Calculated properties

AuCaSrSb in No. 216; rSCAN; calculated smallest direct gap 0.753 eV
ZnGaScO₄ in No. 160, (0001) biaxial strain, ε_∥ = +1.5%, ε_⊥ = 0; DFT-r2SCAN; energy relative to the unstrained cell 6.569 meV/atom; mean in-plane stress, positive in tension 6.003 GPa
B₂AsSb in No. 160, uniaxial strain ε = -3% along [1-100]; SOGGA (remark: doubtful: the gap is so narrow that the bands may be crossed or inverted); calculated band gap 0.0 eV
MoHfS₄ in No. 15; r²SCAN+rVV10 (remark: without LO-TO splitting); highest zone-center phonon frequency 395 cm-1
Ag₃NaRb₂Cs₂S₄ in No. 42; DFT-PBEsol; hole mass (harmonic mean over directions) 0.913 m_e; shear modulus (Hill average) 12.59 GPa; Young's modulus (Hill average) 32.32 GPa; Poisson's ratio (Hill average) 0.283; longitudinal speed of sound in a polycrystal 2.942 km/s
Ag₅ScSi in No. 123; DFT-PBEsol (remark: without LO-TO splitting); highest zone-center phonon frequency 277 cm-1
WSSe in No. 187; r²SCAN+D3(BJ); volume 19 Å³/atom
Al5PAs2Sb2 in Imm2; DFT-HSE06; calculated band gap 1.6 eV
MgSc2Se in R-3m; MS2; density of states within about 0.2 eV of the Fermi level 0.753 states/eV per atom; mean Fermi velocity 3.412 10⁵ m/s
Pt₈Ta in No. 139, uniaxial strain ε = -1.6% along [100]; EAM (force field); volume 15 Å³/atom
AlPtCa in No. 189; HSE12s (remark: without LO-TO splitting); highest zone-center phonon frequency 338 cm-1
In3PS3 in Cm; r²SCAN+SOC (remark: doubtful: it includes the strain energy of another functional's geometry); formation energy -0.6 eV/atom
In4SiGeS2Te4 in Amm2, at 0.5 GPa; DFT-r2SCAN (remark: doubtful: this method may have relaxed the cell to another structure than the given one); density of states within about 0.4 eV of the Fermi level 0.396 states/eV per atom
Cd₂Sr₂SiGe in No. 99; mBEEF; calculated band gap 0.0 eV
Na2MgZnSbAs in Pmm2; DFT-PBEsol; volume 24 Å³/atom
pyrite-type GeO₂; DFT-HSE06; calculated band gap 3.2 eV; vs measured: GeO2 (rutile, P42/mnm): band gap = 4.68 eV (10 K, optical absorption)
YAgSn in P-6m2; DFT-PBEsol; elastic Debye temperature 288.8 K
NaCsS in No. 187; vdW-DF-cx; mean electron effective mass 0.29 m_e
BiSc₃SeTe₅ in No. 8; DFT (LDA) (remark: doubtful); hole mass (harmonic mean over directions) 0.487 m_e
Ti₂Hf₂O in No. 123; AM05; calculated band gap 0.0 eV
K2Se in Fdd2; EV93; mean electronic relative permittivity 3.291; long-wavelength refractive index (mean over directions) 1.814
MoNbSi₄C₆ in No. 25; MS1; calculated band gap 0.0 eV
CO₂ in No. 136, pressurized to 2 GPa; DFT (LDA) (remark: without LO-TO splitting); highest zone-center phonon frequency 2393 cm-1; vs measured: CO2 (alpha-CO2 (cubic), Pa-3): highest zone-centre phonon = 2344 cm⁻¹ (film, 65 K, infrared transmission spectroscopy)
Mn₂OSe in No. 122; mTASK (remark: not the ground state); largest spin moment on one atom 4.613 μB